First-principles data

When rhombohedral AuBa2O2F [#166] is calculated with PET-OMAD-S (machine-learned potential), the lowest zone-centre optic mode frequency (negative when imaginary) is 44.43 cm^-1.

We ran rVV10 on 1T-germanium diiodide ((0001) biaxial strain, ε = -0.75%) and found that its lowest zone-centre optic mode frequency (negative when imaginary) is 65.50 cm^-1.

When tetragonal SnTe3 [#123] is calculated with LDA, the lowest zone-centre optic mode frequency (negative when imaginary) is 39.86 cm^-1.

When alpha-Ga2O3 [R-3c] (+3% uniaxial strain along [1-100]) is calculated with r²SCAN, the lowest zone-centre optic mode frequency (negative when imaginary) is 150.3 cm^-1, the average high-frequency dielectric constant is 4.054 and the mean long-wavelength refractive index is 2.013. As measured, Ga2O3 (R-3c) has a refractive index of 2.01 (film, 269 nm, at 633 nm, spectroscopic ellipsometry). As measured, unstrained Ga2O3 (α, corundum, R-3c) has an electronic permittivity of 3.69.